Calculated properties

Task: estimate the rMS-RPBEl result for Mg<sub>2</sub>SiO<sub>4</sub> (P-3m1).
Answer: V/N 10.9 Å³/atom
In the lab, Mg2SiO4 (Pnma) shows a volume of 10.37 Å³/atom (295 K, diffraction).

Q: What does r2SCAN give for In2Al4P5Sb (P3m1) (+1.5% biaxial strain in the (10-10) plane)?
A: The V/N is 24.0 Å³/atom.

Q: What does rVV10 give for C<sub>3</sub>H<sub>12</sub>GaN (R3m) (remark: doubtful)?
A: The V/N is 9.2 Å³/atom.
When it is measured, the volume is 9.78 Å³/atom (150 K, diffraction).

Q: What does MACE-MPA-0 (machine-learned potential) give for Al<sub>2</sub>PdIr<sub>2</sub>MnTi<sub>2</sub> (P-4m2) ((001) plane strained biaxially by +0.8%)?
A: The V/N is 14.3 Å³/atom.

Q: What does PBEsol give for Pt2NiAgCu8 (P2/m)?
A: The V/N is 12.4 Å³/atom.

Task: estimate the rev-vdW-DF2 result for Ge<sub>2</sub>Ga<sub>2</sub>S<sub>5</sub> (P-3m1).
Answer: V/N 19.3 Å³/atom

Task: estimate the PBEsol result for Ti3Rh6Fe2Ir (C2/m).
Answer: V/N 13.5 Å³/atom

Task: estimate the HSE06 result for InTi<sub>2</sub> (Cmcm).
Answer: V/N 18.3 Å³/atom

Q: What does PET-OMAD-S (machine-learned potential) give for HgCu<sub>2</sub>SiS<sub>2</sub>TeSe (P1) ((001) plane strained biaxially by -3%)?
A: The V/N is 21.0 Å³/atom.

Q: What does PET-OMat-S (machine-learned potential) give for Sr<sub>2</sub>NI (R-3m)?
A: The V/N is 27.5 Å³/atom.
In experiments on it, the volume is 26.83 Å³/atom (diffraction).

Q: What does PET-OMAD-S+D3(BJ) (machine-learned potential) give for C<sub>18</sub>H<sub>12</sub>N<sub>4</sub> (P-1)?
A: The V/N is 10.2 Å³/atom.
When it is measured, the volume is 11.19 Å³/atom (295 K, diffraction).

Q: What does optPBE-vdW give for C6H4BrNO (P21) (at 3 GPa)?
A: The V/N is 10.3 Å³/atom.
When C6H4BrNO (P21) at ambient pressure is measured, the volume is 11.84 Å³/atom (100 K, diffraction).

Task: estimate the PBEsol result for AlPd<sub>6</sub>Ta (P4/mmm) ([001] axis strained uniaxially by -1%).
Answer: V/N 14.6 Å³/atom

Q: What does r2SCAN give for Zr3RhFe2Al3 (P-62m)?
A: The V/N is 16.1 Å³/atom.

Task: estimate the BEEF-vdW result for NiAs-type SnIr (P6<sub>3</sub>/mmc).
Answer: V/N 20.2 Å³/atom
Experiment gives it a volume of 19.05 Å³/atom (diffraction).

Task: estimate the PET-OMat-S (machine-learned potential) result for Al<sub>3</sub>Hf<sub>5</sub> (I4/mcm).
Answer: V/N 20.0 Å³/atom